Computed values

Crystal & Symmetry & System & Method & Remark & Result & measured \\
\hline
copper(II) selenide & P6$_{3}$/mmc, no. 194 & - & DFT-PBEsol & - & formation energy 0.0 eV atom⁻¹ & CuSe (α, P63/mmc): formation enthalpy = -39.5 kJ/mol (298.15 K, direct synthesis calorimetry) \\
MgIn$_{2}$TiN$_{4}$ & P-6m2, no. 187 & - & DFT-PBEsol & - & electron effective mass m* 0.81 m_0 & - \\
FePtNi$_{6}$ & P4/mmm, no. 123 & neutral vacant nickel site (next to 4 Fe and 8 Ni), 32-atom cell & TPSS & - & density of states within about 0.4 eV of the Fermi energy 1.151 states/eV per atom; DOS spin polarization near E$_{F}$ -52.75 %; net μ$_{spin}$ per cell 27.52 μB; largest local magnetic moment (spin contribution) 2.944 μB & - \\
(001) Nb$_{2}$VSi$_{6}$ surface & C222, no. 21 & 6.5 Å film & DFT-r2SCAN & doubtful: it includes the strain energy of another functional's geometry & surface energy γ 2.3 J m-2 & - \\
In$_{2}$AlGaAs$_{3}$Sb & Pmm2, no. 25 & - & PET-MAD-S 1.6 (machine-learned potential) & - & formation energy -0.4 eV atom⁻¹ & - \\
Mg$_{2}$SnSiO$_{6}$ & R3, no. 146 & neutral magnesium-on-tin antisite, 40-atom cell, from the pure elements & DFT-PBEsol & - & E$_{form}$ 1.9 eV & - \\
B$_{2}$CS & - & two-dimensional (2D) nanosheet & HSE06@PBE & - & computed band-gap energy 2.5 eV & - \\
zirconium titanate & I4$_{1}$/a, no. 88 & - & DFT (LDA) & - & computed band-gap energy 3.1 eV & ZrTiO4 (alloy, Pbcn): band gap = 3.65 eV (diffuse reflectance at room temperature) \\
Ga$_{2}$PAs & R3m, no. 160 & neutral vacant gallium site (next to 4 P), 32-atom cell, from the pure elements & DFT-PBEsol & - & E$_{form}$ 3.9 eV & - \\
antimony(III) telluride & R-3m, no. 166 & two-dimensional (2D) nanosheet, 2 layers & PBE+D4 & - & computed band-gap energy 0.4 eV & bulk Sb2Te3 (rhombohedral, R-3m): band gap = 0.3 eV \\
ZnSnSb2 & I-42d & - & MACE-MPA-0 (machine-learned potential) & - & mean atomic volume 32 A^3/atom & - \\
ZrHfBr$_{5}$Cl & Cm, no. 8 & - & DFT (LDA) & - & computed band-gap energy 0.0 eV & - \\
GaAl5N6 & Cm & Sn substituting for Al (site 2 of 5), 1 in 10 & LAK & doubtful: it includes the strain energy of another functional's geometry & substitution energy E$_{sub}$ 6.2 eV & - \\
(11-20) Al$_{2}$AsSb surface & R3m, no. 160 & 4.2 Å film & DFT-r2SCAN & - & computed minimum direct band gap 2.182 eV & - \\
In2PO5 & P-1 & - & DFT-PBEsol & - & mean atomic volume 13 A^3/atom & volume = 12.28 Å³/atom (diffraction) \\
TiSn$_{3}$O$_{8}$ & C222, no. 21 & - & AM05 & doubtful: it includes the strain energy of another functional's geometry & enthalpy of mixing ΔH$_{mix}$ from the I41/amd end members SnO$_{2}$ and TiO$_{2}$ 15.74 meV per atom & - \\
(010) In$_{3}$GaN$_{4}$ surface & Cm, no. 8 & 8.6 Å film & WC & - & computed band-gap energy 0.6 eV & - \\
V$_{2}$TaNbO$_{8}$ & Imm2, no. 44 & - & DFT-PBEsol & - & formation energy -2.7 eV atom⁻¹ & - \\
TiNb$_{3}$Al$_{2}$C$_{2}$ & P3m1, no. 156 & nitrogen substituting for carbon (next to 3 Nb and 3 Ti), 1 in 8 & DFT-r2SCAN & - & density of states within about 0.4 eV of the Fermi energy 0.354 states/eV per atom & - \\
CdHgZnTe3 & Imm2 & (010) surface, 4.5 Å film & DFT-PBEsol & - & ionization potential (IP) 5.2 eV & - \\
δ-molybdenum mononitride & P6$_{3}$mc, no. 186 & carbon substituting for nitrogen (site 2 of 2), 1 in 16 & DFT-PBE & - & density of states within about 0.4 eV of the Fermi energy 0.426 states/eV per atom & - \\
(100) GaAl$_{2}$As$_{3}$ surface & Imm2, no. 44 & 6.0 Å film & DFT-PBEsol & - & mean nearest-neighbor separation 2.452 angstrom; slab thickness d between the centres of the outermost atoms 4.510 angstrom; minimum atomic pair distance r$_{min}$ 2.437 angstrom & - \\
Hf2Ta3C5 & R-3m & - & DFT-r2SCAN & - & unit cell dimension a 3.199 angstrom; unit-cell edge length c 39.27 angstrom & - \\
MoSeTe & P-3m1, no. 164 & two-dimensional (2D) nanosheet, 3 layers & rSCAN & doubtful & E$_{vac}$ − E$_{CBM}$ 3.8 eV & - \\
γ-indium monoselenide & - & gallium substituting for indium (site 1 of 2), 1 in 14 & PBE+D3(BJ) & doubtful & substitution energy E$_{sub}$ -0.1 eV & - \\
CrMnO4 & P21/m & - & DFT (LDA) & - & computed energy of the lowest unoccupied state relative to the highest occupied state 0.000 eV & - \\
Cd$_{8}$Se$_{4}$TeS$_{3}$ & R3m, no. 160 & - & Stillinger-Weber (force field) & - & isotropic shear modulus μ (Hill approximation) 32.43 GPa; modulus of elasticity (Hill average) 81.22 GPa; c$_{11}$ 100.6 GPa; c$_{12}$ 33.48 GPa; c$_{13}$ 29.99 GPa; c$_{33}$ 104.0 GPa & - \\
(11-20) CdHgZn$_{3}$S$_{5}$ surface & R3m, no. 160 & 7.8 Å film & rev-vdW-DF2 & - & E$_{vac}$ − E$_{CBM}$ 4.3 eV & - \\
InGaSb$_{2}$ & P3m1, no. 156 & neutral vacant antimony site (site 1 of 6), 36-atom cell, from the pure elements & DFT (LDA) & doubtful & E$_{form}$ 2.3 eV & - \\
TaNbN$_{2}$ & P-3m1, no. 164 & neutral vacant nitrogen site (next to 6 Nb), 32-atom cell & DFT-PBEsol & - & density of states within about 0.4 eV of the Fermi energy 0.335 states/eV per atom & - \\
fcc palladium & - & - & DFT-PBEsol & - & isotropically averaged Drude plasma energy 7.473 eV; ρ$_{0λ}$ averaged over transport directions 4.070 10⁻¹⁶ Ω m² & plasma energy = 5.5 eV \\
Al8P4SbAs3 & R3m & - & SevenNet-l3i5 (machine-learned potential) & - & formation energy -0.5 eV atom⁻¹ & - \\